* ZnMg<sub>4</sub>HgS<sub>4</sub>Se<sub>2</sub> (space group #8): r2SCAN hole effective mass m<sub>h</sub>* harmonically averaged over directions 0.623 m_0, enthalpy of mixing ΔH<sub>mix</sub> from the Cm end members HgZn<sub>5</sub>S<sub>4</sub>Se<sub>2</sub> and HgMg<sub>5</sub>S<sub>4</sub>Se<sub>2</sub> 11.60 meV per atom
* TaNbW2S8 (space group P1), Mo substituting for W (site 2 of 2), 1 in 4: LDA (remark: doubtful: it includes the strain energy of another functional's geometry) substitution energy E<sub>sub</sub> -0.26 eV
* Pt<sub>2</sub>RuPd<sub>3</sub>Si<sub>3</sub> (space group #38): PBEsol theoretical energy band gap 0.00 eV
* W2MoSi6 (space group Fmmm): LDA (remark: doubtful) electronic DOS in a window of about ±0.2 eV centered on the Fermi energy 0.087 states/eV per atom
* SrPd2As2 (space group I4/mmm), neutral Pd vacancy, 25-atom cell: PBEsol electronic DOS in a window of about ±0.4 eV centered on the Fermi energy 0.470 states/eV per atom
* ordered Ga<sub>0.5</sub>Al<sub>0.5</sub>P, (11-20) thin film, about 8 Å thick ({110} on the underlying cubic axes), with Sb for the outermost P: vdW-DF IP 4.13 eV
* rock-salt BaS (space group Fm-3m): MACE-MPA-0 (machine-learned potential) mean atomic volume 33.8 Å3/atom [experimental value: volume 32.58 Å³/atom (diffraction)]
* KHS (space group #11): PBEsol theoretical energy band gap 3.24 eV
* ordered In<sub>0.5</sub>Ga<sub>1.5</sub>O<sub>3</sub> (space group #8), neutral missing oxygen atom (site 2 of 6), 30-atom cell: r2SCAN largest atomic shift in the host crystal 0.196 Å
* bcc Fe(0 0 1) slab, 21.2 Å film: MACE-MPA-0 (machine-learned potential) surface energy σ 2.50 J/m² [experimental value: Fe (δ, Im-3m): mean surface energy 2.08 J/m² (at the melting point)]
* xenotime YPO4 (space group I41/amd): PBE E<sub>form</sub> -3.06 eV/atom
* orthorhombic BiF<sub>3</sub>(0 0 1) slab, 7.6 Å film: PBE mean nearest-neighbour distance 2.271 Å, geometric slab thickness excluding atomic radii 7.033 Å, closest atom–atom distance 2.111 Å
* MgYGa (space group P-62m), (10-10) surface, 6.2 Å film: PBEsol work function φ 3.05 eV
* CuCo<sub>9</sub> (space group #38): EAM (force field) (remark: without LO-TO splitting) highest optical phonon frequency at Γ 317 cm⁻¹
* NiCoFe<sub>2</sub>(1 0 0) slab (space group #119), 6.9 Å film: PBEsol work function φ 4.60 eV
* MoTaV<sub>2</sub>C<sub>4</sub>(0 1 0) slab (space group #12), 6.0 Å film: PBEsol work function φ 4.38 eV
* TiWGe (space group P-62m), (10-10) surface, 18.2 Å film: r2SCAN electronic DOS in a window of about ±0.2 eV centered on the Fermi energy 0.691 states/eV per atom
* BiSc<sub>2</sub>O<sub>4</sub>Br(1 0 1) slab (space group #123), 3.6 Å film: PBE IP 5.70 eV
* TaWTe<sub>4</sub> (space group #187), neutral oxygen interstitial defect, 24-atom cell, from the pure elements: r2SCAN+rVV10 (remark: doubtful: it includes the strain energy of another functional's geometry) ΔE<sub>f</sub> -2.31 eV
* ordered CsBr<sub>0.5</sub>Cl<sub>0.5</sub>(11-20) slab (space group #166), 5.0 Å film: MACE-MPA-0 (machine-learned potential) surface energy σ 0.21 J/m²
* Ga<sub>2</sub>In<sub>2</sub>As<sub>3</sub>Sb(0 1 0) slab (space group #8), 8.5 Å film: PBEsol electron affinity 3.95 eV
* hcp Ni (space group #194): PBEsol (remark: doubtful) net magnetic moment μ 0.63 μB/atom [experimental value: Ni (fcc, Fm-3m): saturation moment per atom 0.6 μB]
* Zn<sub>3</sub>CdMg<sub>2</sub>O<sub>6</sub> (space group #6): PBE mean atomic volume 10.6 Å3/atom
* SiGe<sub>5</sub>(1 0 0) slab (space group #119), 6.0 Å film, hydrogen-capped: LDA theoretical energy band gap 1.49 eV